formula	space group	case	experiment	method	remark	result
α-Ga2O3	R-3c	(0001) surface, 6.7 Å film	-	DFT (PBEsol)	-	E_vac − E_VBM 7.21 eV
tetragonal O2Ru	I41/amd	-	O2Ru (P42/mnm): formation enthalpy -313.5 kJ/mol (298.15 K, solid-electrolyte emf with measured heat capacities)	PW91	doubtful: it includes the strain energy of another functional's geometry	E_f -0.94 eV atom⁻¹
PdSe2	Pbca	neutral Se interstitial, 24-atom cell	-	DFT (LDA)	-	near-Fermi-level density of states (DOS, window half-width ≈ 0.4 eV) 0.520 states/eV per atom
orthorhombic Ge2Si2Ti3V	Pmmm	under -1.6% of biaxial strain in the (001) plane (on the ordered crystal's own axes)	-	DFT (PBEsol)	-	near-Fermi-level density of states (DOS, window half-width ≈ 0.4 eV) 0.689 states/eV per atom
ordered GeTe0.25Se0.75	-	atomically thin sheet	-	vdW-DF-cx	doubtful: it includes the strain energy of another functional's geometry	E_f -0.05 eV atom⁻¹
WC-type MoN	-	(11-20) surface plane, 5.7 Å film	-	DFT (r2SCAN)	-	near-Fermi-level density of states (DOS, window half-width ≈ 0.2 eV) 0.363 states/eV per atom
orthorhombic ordered Nb0.5Ta0.5Si	Amm2	-	-	DFT (PBE)	-	theoretical band gap 0.00 eV
TiGeO4	Cmmm	-	-	DFT (PBE)	-	lattice constant a 6.476 Å; b 6.504 Å; unit-cell edge length c 2.917 Å; crystallographic density D_x 4.988 g cm⁻³; avg. NN distance r_NN 1.928 Å; average distance between Ti and its 6 nearest neighbours 1.966 Å
HfZr3CN3	Pmmm	neutral N-on-C antisite, 32-atom cell	-	DFT (PBEsol)	-	near-Fermi-level density of states (DOS, window half-width ≈ 0.4 eV) 0.303 states/eV per atom
tetragonal Al2GaN3	I4/mmm	N-site O (next to 2 Al and 4 Ga), 1 in 15	Al2GaN3 (alloy, P63mc): band gap 4.87 eV (film, optical transmittance and reflectance)	DFT (LDA)	-	theoretical widest DOS gap near the Fermi level E_F 2.239 eV; theoretical HOMO-LUMO gap 0.000 eV
VMoCo2Si2	P-4m2	-	-	AM05	-	net magnetic moment μ 0.00 μ_B/atom
rhombohedral BiFeO3	-	neutral vacant Fe site, 30-atom cell, from the pure elements	-	DFT (r2SCAN)	doubtful	formation energy E_f 5.17 eV